{"compound": "MgCd₂WO₆", "space_group": "R3", "system": "under +4.5% shear between [0001] and [112̄0]", "method": "DD-r²SCANH+SOC", "calculated bandgap [eV]": 4.6}
{"compound": "orthorhombic Ag₂SO₄", "space_group": "Fddd", "method": "GW (G₀W₀@r²SCAN)", "calculated bandgap [eV]": 3.1, "experiment": "optical gap 3.86 eV (at room temperature, by diffuse reflectance, on a polycrystalline sample)"}